In the lab, unstrained Li2O (Fm-3m) shows a band gap of 8.0 eV. PBE0 predicts that Li2O [P42/mnm] (-1.2% biaxial strain in the (110) plane) has a computed VBM–CBM gap of 5.88 eV.
DFT-PBEsol gives CoNZn3 [P4/mmm] (uniaxial strain ε = -2% along [001]) a computed VBM–CBM gap of 0.00 eV.
DFT-HSE06 gives MgGa2Zn2 [I4/mmm] a computed VBM–CBM gap of 0.00 eV.
DFT-HSE06 predicts that Ga5AlSb6 [P31m] has a computed VBM–CBM gap of 0.76 eV.
DFT-HSE06 gives PtAuAgZn [P4mm] a computed VBM–CBM gap of 0.00 eV.
DFT-HSE06 predicts that Mg5ZnO6 [P-6m2] has a computed VBM–CBM gap of 4.38 eV.
DFT-HSE06 predicts that stannite CdCu2GeTe4 has a computed VBM–CBM gap of 0.75 eV.
Experiment gives unstrained InGaZnO4 (R-3m) a band gap of 3.27 eV (powder, optical gap). AM05 gives IGZO [R3m] (uniaxial strain ε = -1.5% along [11-20]) a computed VBM–CBM gap of 1.20 eV.